Task: estimate the DFT-r2SCAN result for monoclinic Co$_{2}$Pt$_{2}$Cu$_{3}$ (C2/m).
Answer: length of lattice vector a 11.10 Å, unit cell dimension b 2.672 Å, unit-cell parameter c 6.454 Å, ρ 12.99 g cm⁻³, mean distance to the closest neighbouring atom 2.554 Å and lattice angle β of the conventional cell 111.1 degrees

Task: estimate the DFT-r2SCAN result for the (110) facet of cubic MnCu$_{2}$Ga (Fm$\bar{3}$m) (8.3 Å thick layer) (remark: doubtful: it includes the strain energy of another functional's geometry).
Answer: specific surface energy 1.33 J/m^2

Q: What does DFT-PBEsol give for SrMg2Sb2O8 (P-3)?
A: The electron band mass is 0.46 m_e.

Task: estimate the DFT-HSE06 result for arsenic on the oxygen site in zircon-type gadolinium vanadate (1 in every 24 substituted).
Answer: calculated occupied-unoccupied gap 1.298 eV, M$_{tot}$ per cell 43 μB and maximum local spin moment 6.946 μB

Task: estimate the rev-vdW-DF2 result for the (100) facet of tetragonal Pd$_{4}$Au$_{4}$Ag (I4/mmm) (16.9 Å thick layer).
Answer: work function Φ 5.32 eV

Task: estimate the DFT-HSE06 result for a (001)-cut slab of MgZrN$_{2}$ (~11 Å thick ({11-20} of the parent hexagonal lattice), outermost Mg replaced by Ca).
Answer: calculated direct band gap 2.131 eV

Q: What does DFT-HSE06 give for antimony on the iridium site in cubic NbIr$_{3}$ (Pm$\bar{3}$m) (1 in every 24 substituted)?
A: The energy of substitution is 1.95 eV.

Q: What does r2SCAN+rVV10 give for trigonal GaAl$_{3}$P$_{2}$As$_{2}$ (P3m1)?
A: The calculated direct band gap is 1.844 eV.

Q: What does DFT-HSE06 give for the (11-20) surface of RhTeS2 (R-3m) (3.5 Å film)?
A: The work function Φ is 5.22 eV.

Task: estimate the DFT-PBEsol result for magnesium on the zinc site in monoclinic Ca$_{3}$Zn$_{2}$As$_{4}$ (C2/m) (1 in every 8 substituted).
Answer: energy of substitution -0.41 eV

Q: What does PBEsol+SOC give for boron on the carbon site in tetragonal HfSiC$_{2}$ (P$\bar{4}$m2) (1 in every 16 substituted) (remark: doubtful: the moment doesn't fit the electron count, so bands are partly filled on this k-mesh)?
A: The M$_{tot}$ per cell is 0.897 μB, the maximum local spin moment is 0.247 μB and the maximum absolute local orbital moment is 0.008 μB.

Task: estimate the DFT-PBEsol result for Fe$_{2}$AlB$_{2}$ MAB phase.
Answer: net magnetic moment μ 0.49 Bohr magnetons per atom
As measured, it has a saturation moment per atom of 0.5 μB (orthorhombic AlFe2B2 type, powder, SQUID magnetometry).

Q: What does DFT-r2SCAN give for the (100) facet of tetragonal Ti$_{3}$Al (trititanium aluminide) (I4/mmm) (3.9 Å thick layer)?
A: The specific surface energy is 1.85 J/m^2.

Q: What does AM05 give for a (100) film of Ca2AgIn (about 10 Å thick ({110} on the underlying cubic axes)) (remark: doubtful)?
A: The density of states within about 0.2 eV of the Fermi energy is 0.683 states/eV per atom.

Task: estimate the DFT-PBEsol result for tetragonal LaRh$_{2}$P$_{2}$ (P4/nmm).
Answer: density of states within about 0.2 eV of the Fermi energy 0.545 states/eV per atom

Task: estimate the DFT-PBEsol result for a neutral gallium monovacancy in tetragonal V$_{6}$Ga$_{2}$C (I4/mmm) (cell size N$_{atoms}$ = 36) (remark: doubtful: the average over energy may be far from the value at the Fermi level itself, and can even change the other way).
Answer: density of states within about 0.4 eV of the Fermi energy 0.802 states/eV per atom

Task: estimate the PET-OMat-S (machine-learned potential) result for a neutral phosphorus monovacancy (next to 4 In) in trigonal In$_{3}$GaP$_{3}$As (P3m1) (32-site supercell, all Δμ = 0 relative to the elemental phases).
Answer: defect formation energy 2.04 eV

Q: What does DFT-HSE06 give for a (001)-cut slab of ThN (thorium mononitride) (approximately 13 Å thick, with Zr on the outermost Th sites)?
A: The calculated band gap E$_{g}$ is 0.00 eV.

Task: estimate the BEEF-vdW result for the (11$\bar{2}$0) facet of trigonal Y$_{2}$HfN$_{3}$ (P$\bar{3}$m1) (10.0 Å thick layer) (remark: doubtful: it includes the strain energy of another functional's geometry).
Answer: specific surface energy 2.36 J/m^2

Task: estimate the DFT (LDA) result for the (001) facet of monoclinic AuO (C2/c) (10.2 Å thick layer).
Answer: work function Φ 6.19 eV

Q: What does r2SCAN+D3(BJ)+SOC give for the (11$\bar{2}$0) facet of hexagonal IrB$_{3}$ (P$\bar{6}$m2) (5.8 Å thick layer)?
A: The work function Φ is 5.58 eV.

Task: estimate the DFT-r2SCAN result for Rb2BaCd2Se4 (C2/m) (remark: doubtful).
Answer: m$_{h}$* (harmonic average over directions) 1.061 m_e

Q: What does BEEF-vdW give for alpha-tin?
A: The density of states within about 0.4 eV of the Fermi energy is 0.114 states/eV per atom.

Task: estimate the DFT-PBEsol result for hexagonal Mg$_{3}$Y$_{3}$Ir$_{2}$Au (P$\bar{6}$2m).
Answer: volume 20.6 Å^3/atom

Task: estimate the DFT-r2SCAN result for a neutral sulfur monovacancy in a sheet of Ta$_{2}$CS$_{2}$ (tantalum carbosulfide) (cell size N$_{atoms}$ = 35).
Answer: geometric thickness (center to center of the outermost atoms) 5.593 Å, average outward displacement of the defect's nearest neighbors 0.094 Å and largest atomic shift in the host crystal 0.100 Å

Task: estimate the DFT-HSE06 result for the (010) facet of monoclinic Cu$_{2}$ZnSiS$_{3}$Se (Cm) (7.4 Å thick layer).
Answer: mean distance to the closest neighbouring atom 2.192 Å, film thickness t from the outermost nuclear positions 7.671 Å and separation of the closest pair of atoms 2.054 Å

Task: estimate the DFT-r2SCAN result for cubic SrY$_{2}$O$_{4}$ (strontium yttrium oxide) (Fd$\bar{3}$m).
Answer: bulk modulus B 117 GPa

Q: What does HISS give for the (001) facet of orthorhombic Ca$_{3}$InN$_{3}$ (Cmcm) (5.0 Å thick layer)?
A: The calculated direct band gap is 1.681 eV.

Task: estimate the HSE12 result for a neutral selenium monovacancy (4-fold site) in a sheet of AgBSe$_{2}$ (cell size N$_{atoms}$ = 32) (remark: doubtful).
Answer: IP 6.14 eV

Q: What does SOGGA give for sodium on the lithium site in triclinic LiO$_{8}$ (P$\bar{1}$) (1 in every 4 substituted) (remark: doubtful: it includes the strain energy of another functional's geometry)?
A: The energy of substitution is 0.23 eV.

Task: estimate the vdW-DF3-opt1 result for hexagonal CaZn$_{2}$ (P6$_{3}$/mmc).
Answer: density of states within about 0.4 eV of the Fermi energy 0.469 states/eV per atom

Q: What does DFT-HSE06 give for ilmenite lithium niobate?
A: The length of lattice vector a is 5.198 Å and the unit-cell parameter c is 14.29 Å.
In experiments on LiNbO3 (R-3), a = 5.212, c = 14.356 Å (powder, Powder X-ray Rietveld refinement).